Calculated properties

[HSE06+D3(BJ)] Pd3Ta2S8 [P-3m1, no. 164] (remark: doubtful): hole mass (harmonic mean over directions) = 1.723 m_e
[MACE-MPA-0 (machine-learned potential)] Sr2CaRuO6 [I4/m, no. 87], -0.8% isotropic strain within the (001) plane: energy relative to the unstrained cell = 1.121 meV/atom, mean in-plane stress, positive in tension = -1.604 GPa
[OFR2] ordered Ba0.5Sr0.5Si2 [P6/mmm, no. 191]: density of states within about 0.4 eV of the Fermi level = 0.515 states/eV per atom
[LDA+SOC] TiNiPtCu [Pmmm, no. 47], at 6 gigapascals: density of states within about 0.2 eV of the Fermi level = 1.090 states/eV per atom, mean Fermi velocity = 2.019 10⁵ m/s
[PET-OMat-S (machine-learned potential)] Zr2HgGa [P4/mmm, no. 123]: lowest optical phonon at the zone centre (negative if imaginary) = 74.98 cm⁻¹
[DFT (r2SCAN)] La2Pd2Sn [P4/mbm]: volume = 24.8 Å³ per atom
[DFT (r2SCAN)] TiSSe [I212121], +1% uniaxial strain along [010]: volume = 27.9 Å³ per atom
[hybrid DFT (HSE06)] Ba4SiI4 [C2/m, no. 12]: calculated band gap = 0.80 eV
[hybrid DFT (HSE06)] NaAuC2 [P4/mmm, no. 123], +2% isotropic strain within the (001) plane: calculated smallest direct gap = 2.282 eV, energy relative to the unstrained cell = 2.185 meV/atom, mean in-plane stress, positive in tension = 0.888 GPa
[DFT (r2SCAN)] rock-salt SnTe, uniaxial strain ∥ [001]: -2.4%: volume = 31.6 Å³ per atom; vs measured: unstrained SnTe (Fm-3m): volume 31.45 Å³/atom (diffraction)
[MACE-MPA-0 (machine-learned potential)] Ba4Pd [Pm-3m]: lowest optical phonon at the zone centre (negative if imaginary) = 34.90 cm⁻¹
[MACE-MPA-0 (machine-learned potential)] CaLa2SiO6 [R-3]: lowest optical phonon at the zone centre (negative if imaginary) = 89.79 cm⁻¹